## InNb6Ta in No. 200
HSE results
calculated band gap: 0.00 eV

## beryllium silicon nitride in No. 122
r²SCAN results
volume: 8.6 Å³/atom
lab value: BeSiN2 (Pna21): volume 8.36 Å³/atom (diffraction)

## AgGa2In in No. 25
GGA-PBEsol results
formation energy: 0.04 eV/atom

## cesium hexachloroniobate(V) in No. 148
r²SCAN-L results
remark: doubtful
electron effective mass: 2.21 m_e

## BaCdMgPd in No. 160
GGA-PBEsol results
bulk modulus: 38 GPa

## BiSb3Se6 in Cm
SCAN+rVV10 results
remark: doubtful: the gap is so narrow that the bands may be inverted
hole mass (harmonic mean over directions): 0.291 m_e

## AgTa2W2 in No. 139, lattice fixed to that of Ta2W2Ru
HSE results
remark: without LO-TO splitting
highest zone-center phonon: 208 cm-1

## Cd5S4Te2Zn in No. 156
Stillinger-Weber (force field) results
volume: 26.5 Å³/atom

## Ge4PbS2SnTe4 in No. 8
r²SCAN results
volume: 27.7 Å³/atom

## InKMgSr in No. 216
GGA-PBEsol results
elastic constant C44: 18.85 GPa
Drude plasma energy (mean over directions): 3.916 eV
resistivity times mean free path, ρλ (mean over directions): 16.24 10⁻¹⁶ Ω m²
Poisson's ratio (Hill average): 0.321

## BiLaO2Te in No. 107
r²SCAN results
electron effective mass: 0.21 m_e

## Ba5OSe4 in No. 71
r²SCAN+D3(BJ) results
mean electronic relative permittivity: 4.730
long-wavelength refractive index (mean over directions): 2.175

## PbSi5Sn2 in No. 8
HSE results
electron effective mass: 0.20 m_e

## AuLaSSrTe2 in No. 63
GGA-PBEsol results
lowest optical phonon at the zone centre (negative if imaginary): 29.63 cm⁻¹

## sodium tin bromide in No. 36
rVV10 results
lowest optical phonon at the zone centre (negative if imaginary): 28.42 cm⁻¹

## Rb2NaInF6 in I4/m, +1.2% biaxial strain in the (110) plane
GGA-PBEsol results
energy relative to the unstrained cell: 1.157 meV/atom
mean in-plane stress, positive in tension: 0.915 GPa

## AsBaO6Sb in No. 149
DD-PBE0 results
calculated band gap: 6.25 eV

## PdRb2SSe in No. 44
GGA-PBEsol results
calculated smallest direct gap: 1.476 eV

## PdPt3 in No. 139
EAM (force field) results
volume: 14.9 Å³/atom

## As2Br3SbSr6 in No. 12
optB88-vdW results
electron effective mass: 0.23 m_e

## Ba2Pt in No. 166
GGA-PBEsol results
remark: without LO-TO splitting
highest zone-center phonon: 106 cm-1

## BeCdS4Zn2 in No. 160
MACE-MPA-0 (machine-learned potential) results
lowest optical phonon at the zone centre (negative if imaginary): 42.90 cm⁻¹

## AlNi4PPd in No. 123
PBEsol+DMFT results
largest lasting moment of a d shell in the paramagnet: 0.035 μB
largest instantaneous moment of a d shell: 0.982 μB
mass enhancement of the quasiparticles: 1.263

## CsRb2TaPo4 in I-42m
HSE results
calculated band gap: 1.75 eV

## Nb4Rh4Ga2BiSb in I-4
GGA-PBEsol results
volume: 18.5 Å³/atom

## scandium niobate in No. 12, lattice fixed to that of AlNbO4
GGA-PBEsol results
calculated band gap: 3.50 eV
lab value: unstrained ScNbO4 (monoclinic wolframite-type, P2/c): band gap 4.8 eV (powder, UV-vis diffuse reflectance)

## CrNY2 in No. 12
HSE results
calculated band gap: 0.00 eV

## SnSi7C8 in R3m
HSE results
calculated smallest direct gap: 3.215 eV
hole mass (harmonic mean over directions): 0.580 m_e

## Br2O2Sr2Zn in No. 12
optB86b-vdW results
hole mass (harmonic mean over directions): 1.736 m_e

## In5N2As2Sb in R3m
PET-OMAD-S (machine-learned potential) results
bulk modulus: 62 GPa

## NiPdPt8 in No. 83
PBEsol+DMFT results
calculated band gap: 0.00 eV

## Ge8Pb3Sn in No. 25
HSEsol results
density of states within about 0.4 eV of the Fermi level: 0.116 states/eV per atom